Zn2SeS (P-4m2) | HSE06+D3 | volume: 20.7 Å³ per atom
ordered K₀.₅Li₀.₅Te (#62) | DFT-HSE06 | calculated band gap: 1.40 eV
GeSiTe₃ (#14) | DFT-r2SCAN | volume: 36.1 Å³ per atom
Pt₂S₃ (platinum sesquisulfide) (#59), (0 0 1) surface | DFT-r2SCAN | adsorption energy of O by r2SCAN: 1.53 eV | adsorption energy of OH by r2SCAN: 1.93 eV | adsorption energy of O less that of OH by r2SCAN: -0.40 eV
Dy₃CoO₆ (#36) | DFT-r2SCAN (remark: 4f moments left out) | largest atomic moment: 2.70 μB | magnetisation: 0.35 T | lead of parallel spins over the best other order: 1 meV per magnetic atom
Cu2ZnSiTe4 (I-4) | DFT-r2SCAN | volume: 26.6 Å³ per atom
K2AsP2 (Fddd), against: InP | G₀W₀@r2SCAN | calculated band gap by G0W0: 2.08 eV
Zr3Pd (Cmcm) | DFT-r2SCAN | shear modulus: 31 GPa | Young's modulus: 86 GPa
ScCoB4 (Pbam) | DFT-r2SCAN | net moment: 0.00 μB per atom
L21 Co₂MnSb | DFT-r2SCAN | shear modulus: 89 GPa | Young's modulus: 230 GPa
(1 1 0)-oriented antifluorite lithium oxide surface | band alignment in G0W0 (on r2SCAN's bands) | ionisation energy by G0W0: 6.93 eV | electron affinity by G0W0: -1.27 eV
(0 2 1)-oriented MgCd₇In₁₆Br₃₂ surface (#12) | DFT-r2SCAN | surface energy: 0.13 J/m²
FeIn(BO3)2 (R-3) | DFT-r2SCAN | density: 4.93 g/cm³ | energy above competing phases: 6 meV/atom | cohesive energy: 5.82 eV/atom
ScTi₅N₄ (#12) | DFT-r2SCAN (remark: −2.29 eV on another face) | adsorption energy of OH by r2SCAN: -1.916 eV
Cu₄ZrTe₄ (#215) | r2SCAN+rVV10 | bulk modulus: 64 GPa
ScWN3 (R3c) | DFT-r2SCAN | electronic permittivity by r2SCAN: 11.36
BaPbTi2O6 (I4mm) | DFT-HSE06 | calculated least direct gap: 3.64 eV | calculated band gap with spin-orbit coupling: 3.22 eV
Ti2CN (P4/mmm) | DFT-r2SCAN | mean energy of a set of vacancies: 1.95 eV
NaBiTe2 (R-3m) | DFT-HSE06 | calculated band gap: 1.57 eV
BeSnAsP (Cc), (010) surface | DFT-r2SCAN | ionization potential: 5.24 eV
BaCuZn2 (Cmcm) | DFT-r2SCAN | energy of formation: -0.19 eV per atom
La₂Pt₃CuSi₄ (#115) | DFT-r2SCAN | net moment: 0.00 μB per atom
MgZr2N3 (Pnma), temperature: 1600 | PET-MAD | difference between the largest and the smallest expansion along the cell's axes, from 300 K to 1600 K, in dynamics under a universal potential: 1.2 10⁻⁶/K
Ba₃SrTi₄O₁₂ (#107), In incorporated on the Ti sublattice | r2SCAN, against HSE06's band edges | defect's acceptor level, above the valence-band top: 0.28 eV | defect's deepest level, from the nearer band edge: 0.28 eV
Li₂RhO₃ (lithium rhodate(IV)) (#12), neutral O vacancy | DFT-r2SCAN | change of the net moment by a vacancy: 0.00 μB
Ga₂AlSb₃ (#119) | DFT-HSE06 | calculated band gap: 1.18 eV
SrFeTeO6 (C2) | r2SCAN+rVV10 | volume: 13.5 Å³ per atom
(1 1 0)-oriented CuGa₅Se₈ surface (#5) | r2SCAN+rVV10 | surface energy: 0.64 J/m²
In₃S₄ (#217) | DFT-r2SCAN | volume: 22.8 Å³ per atom [expt.: In3S4 (Fd-3m): volume 22.02 Å³/atom (diffraction)]
(1 0 3)-oriented CaCu₂O₄ surface (#141) | r2SCAN+U+rVV10 | ionization potential: 6.00 eV
delafossite silver ferrite (#166) | DFT-HSE06 | calculated least direct gap: 2.55 eV | density: 6.51 g/cm³ | energy above competing phases: -10 meV/atom [expt.: optical gap 1.82 eV (3-layer polytype, powder, diffuse reflectance), density 6.39 g/cm³ (delafossite, single crystal, Berman balance in toluene)]
Sr₈P₅F (#82) | r2SCAN+rVV10 | energy of formation: -1.56 eV per atom